Calculated properties

| Crystal | Space group | Case | Functional | Remark | Incompressibility [GPa] | experiment |
|---|---|---|---|---|---|---|
| AgLiTa2O6 | R3 | - | MACE-MPA-0 (machine-learned potential) | - | 112 | - |
| ScLuGa2O6 | P-3m1 | - | MACE-MPA-0 (machine-learned potential) | - | 168 | - |
| HfTiSi4 | Amm2 | - | PET-OMat-S (machine-learned potential) | - | 128 | - |
| zinc-blende InN | - | - | DFT (LDA) | - | 137 | InN (P63mc): bulk modulus 125.5 GPa (powder, x-ray diffraction in a diamond-anvil cell) |
| MnRuPd2 | Pmmm | - | PET-OMat-S (machine-learned potential) | not the ground state | 170 | - |
| NaCl-type SnSb | - | - | DFT-PBEsol | - | 59 | - |
| wurtzite MgS | P63mc | - | MACE-MPA-0 (machine-learned potential) | - | 55 | MgS (Fm-3m): bulk modulus 78.9 GPa (powder, high-pressure equation of state) |
| SnGe | P63mc | - | DFT-r2SCAN | - | 55 | - |
| Pd | Fm-3m | - | optB88-vdW | - | 170 | bulk modulus 181 GPa (fcc, 298 K) |
| Ga2Al5 | C2/m | - | PET-OMAD-S (machine-learned potential) | - | 74 | - |
| LaAlS3 | I-4m2 | with the lattice vectors of LaAlSe3 | PBE+D3(BJ) | - | 37 | - |
| B2 TiOs | Pm-3m | - | DFT (LDA) | - | 282 | - |